Simulation summary

At the MACE-MPA-0 (machine-learned potential) level, LaPdAs in I41md shows a B0 of 85 GPa. According to optB88-vdW, trigonal W2Ti2Se3Te5 in P3m1 (remark: doubtful: it includes the strain energy of another functional's geometry) has a formation energy from the elements of -0.5 eV per atom. According to DFT-PBEsol, tetragonal Ag2CoNiAl4 in P4mm has a V/N of 14 Å^3/atom. At the TM level, Ti3Pt in Pm-3n shows a V/N of 16 Å^3/atom. As measured, it has a volume of 15.91 Å³/atom (diffraction). According to M05-2X, orthorhombic MoF6 in Pnma has a calculated band gap of 9.6 eV. At the DFT-r2SCAN level, cubic Zn7Sn in Fm-3m shows a V/N of 16 Å^3/atom. At the PET-MAD-S 1.6 (machine-learned potential) level, InGa6As5Sb2 in Imm2 shows a V/N of 25 Å^3/atom. At the DFT-r2SCAN level, TiScBr6 in R-3 shows a net spin moment of 0.1 μB/atom. According to DFT (LDA), TiAsTe4 in P2/m has a calculated band gap of 0.0 eV. At the DFT-PBEsol level, hexagonal ScV2 in P6/mmm shows a formation energy from the elements of 0.3 eV per atom. According to DFT-r2SCAN, tetragonal Cd2Be3O5 in I-4m2 has a V/N of 10 Å^3/atom. According to DFT-PBEsol, tetragonal HfCo2Sn in P42/mmc (magnetic ordering: ferromagnetic) has a calculated band gap of 0.0 eV. According to DFT-r2SCAN, orthorhombic Mn2C in Pnnm has a net spin moment of 1.8 μB/atom. According to DFT (LDA), a sheet of Hg6TeS3Se2 (+1.6% biaxial strain in its plane) (remark: doubtful) has an EA of 5.3 eV. At the SevenNet-l3i5 (machine-learned potential) level, Sr4Ni3PdIn4 in Pm (+1% biaxial strain in the (010) plane) shows a strain-induced change in total energy of 0.615 meV/atom and a direction-averaged in-plane stress σip (positive for tension) of 0.404 GPa. At the HSE06+D3 level, monoclinic C10H8N2 in P21/c (at 1.5 GPa) shows an electron effective mass of 4.27 m_0. According to DFT-PBEsol, tetragonal Al2SSe2 in I41md (uniaxial [110] strain of -2.4%) has an electron effective mass of 0.38 m_0. At the PET-OMat-S (machine-learned potential) level, orthorhombic Ru6In5P in Immm shows a V/N of 16 Å^3/atom. At the PET-OMat-S (machine-learned potential) level, Ti3Ni4 in I4/mmm shows a Hill shear modulus of 55.44 GPa, a Hill-averaged Young's modulus of 148.3 GPa, an elastic tensor component C11 of 191.2 GPa, an elastic tensor component C12 of 148.5 GPa, an elastic tensor component C13 of 110.5 GPa and an elastic tensor component C33 of 250.0 GPa. According to MACE-MPA-0 (machine-learned potential), SnSi6CGe6 in R3m has a B0 of 74 GPa. According to PET-OMat-S (machine-learned potential), tetragonal MgAu2SiS4 in I-42m has a formation energy from the elements of -0.5 eV per atom. According to r2SCAN+D3(BJ)-ATM, triclinic C5H10N10O2 in P-1 has a direction-averaged hole mass mh (harmonic mean) of 4.338 m_0. According to TM, tetragonal CeAu2P2 in I4/mmm has a formation energy from the elements of -0.5 eV per atom. At the DFT-PBEsol level, orthorhombic TaRuCoCu in Pmmm shows a minimum optical phonon frequency ω_min at the Γ point (imaginary modes negative) of 144.9 cm-1.